First-principles data

r2SCAN+rVV10 run on stetindite (CeSiO4) finished: volume per atom = 12.6 Å³ per atom; vs experiment: volume 12.49 Å³/atom (diffraction)
derived from AMSET without the carriers' screening of phonons (r2SCAN's bands fitted to HSE06's, with spin-orbit coupling), and from the phonons' Boltzmann equation (r2SCAN) run on Mg2GeSe4 (Pnma) finished: figure of merit zT at 900 K and optimal hole doping, with κl scaled from its 300 K value = 0.293
HSEsol run on CuAu-ordered InGaSb2 finished: calculated E_gap = 0.44 eV; vs experiment: Ga0.5In0.5Sb (alloy, F-43m): band gap 0.43 eV
HSEsol run on K2Cd3SnP4 (Cm) finished: volume per atom = 25.2 Å³ per atom
AMSET (on r2SCAN's bands) run on rock-salt MgS (Fm-3m) finished: photodiode electron mobility μn = 87.3 cm²/(V s), hole mobility in the photodiode = 14.0 cm²/(V s)
perturbation theory (r2SCAN) run on NaCd4P3 (R-3m) finished: ε∞ used in AMSET = 11.5
linear response in r2SCAN run on Sc2WC2 (C2/c) finished: electron-phonon mass enhancement parameter λ at the r2SCAN level = 0.34
r²SCAN run on YCu2Sn2 (111) (P4/nmm) finished: surface energy = 0.93 J/m²
r²SCAN run on CuScSe2 (R3m) finished: modulus of rigidity (G) = 29 GPa, Young's modulus = 78 GPa
Meep, on r2SCAN run on MnNiAs (Pnma) finished: WGP ER (λ = 365 nm) = 25.4 dB, wire-grid polarizer transmittance at 365 nm = 65 %
Meep, on r2SCAN run on HfZnAl (Imma) finished: WGP ER (λ = 365 nm) = 33.1 dB, wire-grid polarizer transmittance at 365 nm = 65 %
r²SCAN run on Y8Sc7Ga (P-6m2) finished: volume per atom = 28.2 Å³ per atom
GGA-PBEsol run on Sr2Au3Bi (P21/m) finished: net magnetic moment μ = 0.00 Bohr magnetons per atom
r2SCAN+rVV10 run on Hg2CdTe2S (I-4m2) finished: bulk modulus = 47 GPa
HSE run on BaYAgTe3 (Cmcm) finished: calculated E_gap = 1.36 eV
r2SCAN+U run on Cr4SiSe8 (F-43m) finished: D_calc = 5.05 g/cm³, decomposition energy (negative if stable) = 41 meV/atom
r²SCAN run on MnNi4 (I4/m) finished: calculated E_gap = 0.00 eV
r²SCAN run on RaGe7N10 (Pc) finished: modulus of rigidity (G) = 76 GPa, Young's modulus = 192 GPa
r²SCAN run on YGe2 (Cmmm) finished: electrical resistivity due to phonon scattering at 300 K in the direction of highest conductivity (r²SCAN plus any spin-orbit coupling correction) = 44.30 uOhm cm
r²SCAN run on Sc8InS4 (I4/m) finished: hyperbolic window width ΔE = 0.00 eV, CIE 1976 a,b chroma = 3, CIELAB L* = 72, red–green coordinate a* = -1, color coordinate b* = 3, smallest principal value of ħω_p = 1.61 eV
r2SCANh run on CsYO2 (P63/mmc) finished: net magnetic moment μ = 0.00 Bohr magnetons per atom
r²SCAN run on La4Mg (I4/mmm) finished: modulus of rigidity (G) = 19 GPa, Young's modulus = 46 GPa
r2SCANh run on SrTi2Nb2O6 (P4/mmm) finished: D_calc = 5.80 g/cm³, decomposition energy (negative if stable) = 40 meV/atom
GGA-PBEsol run on SbSiTe3 (R-3) finished: modulus of rigidity (G) = 14 GPa, Young's modulus = 34 GPa
r²SCAN run on AgZnGaSe3 (Cm) finished: heat of formation = -0.62 eV atom⁻¹
DD-RSH-CAM with spin-orbit coupling run on In2AlP3 (I-4m2) finished: calculated Eg^dir − Eg (DD-RSH-CAM) = 0.00 eV
Meep, on r2SCAN+U with the gap of HSE06 run on MnGa2O4 (Fd-3m) finished: WGP ER (λ = 365 nm) = 0.4 dB, wire-grid polarizer transmittance at 365 nm = 95 %
r²SCAN run on Sc4BSe3 (R-3m) finished: net magnetic moment μ = 0.00 Bohr magnetons per atom
r2SCAN, with independent particles run on HfAl2 (Fd-3m) finished: 365 nm k value of the film = 2.97, refractive index n of the film at 365 nm = 2.65
r2SCAN+rVV10 run on CdSnSe (Cmme) finished: ratio of the second-largest to the largest principal plasma energy = 0.99, flat-surface solar absorptance = 40 %, visible light transmittance of a film 10 nm thick = 12 %, LSPR quality factor −ε′/ε″ (λ = 633 nm) = 0.00, reflectance at 633 nm = 60 %, reflectivity difference ΔR between polarisations at λ = 633 nm = 8 points
Boltzmann equation in the hybrid HSE06, with Sc's mass set to 88.9 run on thortveitite (Sc2Si2O7) (C2/m), temperature: 300, mass of: Sc, mass: 88.9 finished: ⟨κl⟩ (300 K, BTE, HSE06, one element assigned a different mass) = 8.99 W m⁻¹ K⁻¹, lattice thermal conductivity along the most conductive direction at 300 K from the Boltzmann transport equation (HSE06, atomic mass of one element changed) = 9.75 W m⁻¹ K⁻¹, lowest directional κL at 300 K from the HSE06 phonon Boltzmann transport equation with one element's mass modified = 7.70 W m⁻¹ K⁻¹, phonon thermal conductivity anisotropy (highest/lowest direction) at 300 K from the Boltzmann equation in HSE06, with mass substitution on one element = 1.27, HSE06-BTE mean phonon thermal conductivity κph at 300 K with no isotope disorder and the mass of one element substituted = 9.00 W m⁻¹ K⁻¹, average phonon linewidth-to-frequency ratio at 300 K from the HSE06 Boltzmann transport equation with the mass of one element altered = 1.70 %
r2SCAN+rVV10, with HSE06's ε∞ run on Gd3InO6 (R-3) finished: max. Gamma-point phonon frequency (incl. LO/TO splitting) = 615 cm^-1, combined spectral width of the hyperbolic regions = 120 cm^-1